PET-OMat-S+D3(BJ) (machine-learned potential) run on 2H-tungsten diselenide in P63/mmc, hexagonal, +3% shear strain between [11-20] and [0001] finished: E_strained − E_unstrained = 0.897 meV per atom, shear stress τ = 0.455 GPa
DFT (PBEsol) run on Ge3N4 in P31c finished: atomic volume = 12.5 Å^3/atom
vdW-DF3-opt1 run on beta-lead dioxide, -2.4% biaxial strain in the (100) plane (remark: without LO-TO splitting) finished: highest Γ-point phonon frequency = 606 cm⁻¹; vs measured: unstrained PbO2 (P42/mnm): highest zone-centre phonon 653 cm⁻¹ (Raman)
DD-r2SCANH run on CoAsS (cobalt sulfarsenide) in P213, cubic, on the lattice of RhAsS finished: calculated energy gap = 1.31 eV; vs measured: unstrained CoAsS (cobaltite, Pca21): band gap 0.75 eV (298 K)